First-principles data

## Cr2GaC MAX phase
AM05 results
density of states within about 0.4 eV of the Fermi energy: 0.906 states/eV per atom

## KTiF2Cl2 [P4/mmm], Na substituting for K, 1 in 4
vdW-DF-C09 results
density of states within about 0.4 eV of the Fermi energy: 0.407 states/eV per atom
spin polarization near EF: 96.40 %
net spin magnetization integrated over the cell: 3.994 μ_B
maximum local spin moment: 0.912 μ_B

## orthorhombic Cu2GeSe3 [#44], selenium-site silicon (Si(Se)) (next to 2 Cu and 2 Ge), 1 in 15
DFT-r2SCAN results
density of states within about 0.4 eV of the Fermi energy: 0.262 states/eV per atom

## Pt5Ni2Si [#55]
DFT-PBEsol results
density of states within about 0.4 eV of the Fermi energy: 1.097 states/eV per atom
spin polarization near EF: -16.90 %
maximum local spin moment: 0.412 μ_B

## Mn2FeInN [#123]
DFT-HSE06 results
density of states within about 0.4 eV of the Fermi energy: 0.293 states/eV per atom
spin polarization near EF: -15.25 %
maximum local spin moment: 3.639 μ_B

## Ca2AuCu3Ge4 [#115], gold-site platinum (Pt(Au)), 1 in 4
r2SCAN+SOC results
density of states within about 0.4 eV of the Fermi energy: 0.359 states/eV per atom

## Rh3IrGe4 [Pm], neutral Ge vacancy (site 3 of 4), 32-atom cell
DFT-PBEsol results
density of states within about 0.4 eV of the Fermi energy: 0.522 states/eV per atom

## PtPd2Ni4 [#160], nickel-site copper (Cu(Ni)) (next to 6 Ni, 3 Pd and 3 Pt), 6.25% Cu
DFT-r2SCAN results
density of states within about 0.4 eV of the Fermi energy: 0.863 states/eV per atom
spin polarization near EF: -64.01 %
net spin magnetization integrated over the cell: 15.25 μ_B
maximum local spin moment: 1.009 μ_B

## HfPd6Ag [P4/mmm], Pt substituting for Pd (next to 4 Ag and 8 Pd), 1 in 24
DFT-PBEsol results
density of states within about 0.4 eV of the Fermi energy: 0.793 states/eV per atom

## MnFePt2Ni12 [#123]
DFT-r2SCAN results
density of states within about 0.4 eV of the Fermi energy: 0.943 states/eV per atom
spin polarization near EF: -65.48 %
maximum local spin moment: 3.717 μ_B

## YAu6Al [#12]
DFT (LDA) results
density of states within about 0.4 eV of the Fermi energy: 0.305 states/eV per atom

## G-phase MnAl12, aluminum-site cadmium (Cd(Al)), 1 in 24
DFT-PBEsol results
density of states within about 0.4 eV of the Fermi energy: 0.325 states/eV per atom

## Co2NiAl [#119]
DFT-PBEsol results
density of states within about 0.4 eV of the Fermi energy: 1.055 states/eV per atom
spin polarization near EF: -49.36 %
maximum local spin moment: 1.421 μ_B

## Sr2Au6Zn3 [#167], neutral oxygen interstitial defect (O(i)), 44-atom cell
DFT-r2SCAN results
density of states within about 0.4 eV of the Fermi energy: 0.317 states/eV per atom

## NiZrGeAs [P4/nmm], Al substituting for Ni, 1 in 8
DFT-PBEsol results
density of states within about 0.4 eV of the Fermi energy: 0.479 states/eV per atom

## Ti3In [Pm-3m], neutral In-on-Ti antisite, 32-atom cell
DFT-HSE06 results
density of states within about 0.4 eV of the Fermi energy: 0.854 states/eV per atom

## W2Cr2CN3 [P-6m2]
TM results
density of states within about 0.4 eV of the Fermi energy: 0.576 states/eV per atom

## Sc3GaN [#221]
BEEF-vdW results
density of states within about 0.4 eV of the Fermi energy: 0.447 states/eV per atom

## Cr [#223], substitutional sodium dopant (Na(Cr)) (12-fold site), 1 in 32
N12 results
density of states within about 0.4 eV of the Fermi energy: 1.019 states/eV per atom

## AuCu7Sn8 [#10], tin-site arsenic (As(Sn)) (site 3 of 3), 1 in 16
PBEsol+D3(BJ) results
density of states within about 0.4 eV of the Fermi energy: 0.340 states/eV per atom

## Pt2Te [#12]
DFT-PBEsol results
density of states within about 0.4 eV of the Fermi energy: 0.467 states/eV per atom

## Ta2V3W [R-3m]
DFT-r2SCAN results
density of states within about 0.4 eV of the Fermi energy: 0.708 states/eV per atom

## Zr6CoIn2 [#189]
DFT-PBEsol results
density of states within about 0.4 eV of the Fermi energy: 1.112 states/eV per atom

## Y2Pt6P [#12], neutral platinum self-interstitial (Pt(i)), 36-atom cell
DFT-PBEsol results
density of states within about 0.4 eV of the Fermi energy: 0.393 states/eV per atom

## Ti4Al3 [#65]
DFT-PBEsol results
density of states within about 0.4 eV of the Fermi energy: 0.688 states/eV per atom

## Ti8C4NO3 [#166], carbon-site silicon (Si(C)) (site 1 of 2), 25% Si
DFT (LDA) results
density of states within about 0.4 eV of the Fermi energy: 0.423 states/eV per atom

## LaPd2O4 [#88], neutral antisite lanthanum on the palladium sublattice (La(Pd)), 28-atom cell
vdW-DF-C09 results
density of states within about 0.4 eV of the Fermi energy: 0.541 states/eV per atom

## HfRu2Si2 [I4/mmm], Ge substituting for Si, 1 in 10
r2SCAN+SOC results
density of states within about 0.4 eV of the Fermi energy: 0.359 states/eV per atom

## Cr4AlTe8 [#216], neutral tellurium vacancy (V(Te)) (3-fold site), 26-atom cell
DFT-HSE06 results
density of states within about 0.4 eV of the Fermi energy: 0.204 states/eV per atom
spin polarization near EF: 49.45 %
net spin magnetization integrated over the cell: 24.04 μ_B
maximum local spin moment: 3.610 μ_B

## FeCo3Ni3 [#176], neutral cobalt vacancy (V(Co)), 28-atom cell
DFT-r2SCAN results
density of states within about 0.4 eV of the Fermi energy: 0.726 states/eV per atom
spin polarization near EF: -62.97 %
net spin magnetization integrated over the cell: 39.62 μ_B
maximum local spin moment: 3.073 μ_B

## Sr2Pt3Zn4In [#21]
DFT (LDA) results
density of states within about 0.4 eV of the Fermi energy: 0.392 states/eV per atom

## LuFe4Al8 [#139]
DFT-PBEsol results
density of states within about 0.4 eV of the Fermi energy: 0.579 states/eV per atom
spin polarization near EF: -21.74 %
maximum local spin moment: 1.351 μ_B
experiment: ordered moment = 1.3 μB (for Fe)